Compound & Space group & Case & Method & Remark & Calculated band-gap energy [eV] & observed \\
\hline
B4 MgSe & - & under uniaxial strain of -0.75% in the [11$\bar{2}$0] direction & MN15 & - & 4.7 & unstrained MgSe (zinc blende, F-43m): band gap = 4.05 eV (300 K) \\
Ni3Sn-type Ni$_{3}$In & - & at 12 GPa & DFT-HSE06 & - & 0.0 & Ni3In (P63/mmc) at ambient pressure: band gap = 0 eV (a metal, no gap) \\
Sc$_{2}$Ni$_{2}$O$_{7}$ & No. 227 & - & HSEsol & doubtful: the k-points may have missed a band edge, or a crossing of bands & 1.8 & - \\
RuPt4NiSi4 & Amm2 & +0.5% uniaxial strain along [100] & DFT-HSE06 & - & 0.0 & - \\
InGaAl3Sb5 & Cm & +1.6% biaxial strain in the (001) plane, other dimensions held & DFT-HSE06 & - & 1.1 & - \\
Sn2S3Se & P3m1 & - & HSE06@PBE & - & 1.4 & - \\
Mg$_{2}$Pt$_{4}$B & No. 65 & at 3 GPa & DFT-PBEsol & - & 0.0 & - \\
VPtGa & No. 63 & under uniaxial strain of -3% in the [010] direction & PBEsol+DMFT & - & 0.0 & - \\
AsF$_{3}$ & No. 225 & - & DFT-PBEsol & - & 2.4 & - \\
CaVF5 & Immm & - & PBEsol+DMFT & not the ground state & 1.5 & - \\
ordered In$_{0.5}$Ga$_{0.5}$F$_{3}$ & No. 148 & - & DD-r2SCANH & - & 10.1 & - \\
Ga$_{2}$Al$_{2}$BAs$_{5}$ & No. 160 & - & r2SCAN0 & - & 1.7 & - \\
MnP-type MoAs & Pnma & - & DFT-HSE06 & - & 0.0 & - \\
Th3P4-type Sm$_{3}$S$_{4}$ & - & in the La$_{3}$S$_{4}$ lattice & DFT-PBEsol & - & 0.0 & - \\
AuZnAs & No. 111 & - & DFT-HSE06 & - & 0.0 & - \\
C$_{2}$N$_{2}$Te$_{4}$ & No. 14 & - & HSE06+D3(BJ) & - & 1.8 & - \\
La3Zr3Pd8 & R3 & - & DFT-HSE06 & - & 0.0 & - \\
PtSi4 & Ccce & at 7.5 GPa & HSE12s & - & 0.0 & - \\
Si$_{2}$CP$_{4}$ & No. 41 & - & sX-LDA & - & 0.2 & - \\
C$_{10}$H$_{10}$O$_{4}$Te$_{2}$ & No. 2 & - & rVV10 & - & 2.1 & - \\
FeSn & No. 191 & in the FeGe lattice & MS2 & - & 0.0 & - \\
Mg$_{4}$BC & No. 164 & ordered P$\bar{3}$m1 structure with 100% unlike-atom pairs & r2SCAN+D3(BJ) & - & 0.0 & - \\
Zr$_{3}$SSe$_{2}$Te$_{3}$ & No. 156 & in the Pt$_{3}$SSe$_{2}$Te$_{3}$ lattice & DFT (LDA) & - & 0.0 & - \\
NbW5Mo6 & Immm & - & r2SCAN+rVV10 & - & 0.0 & - \\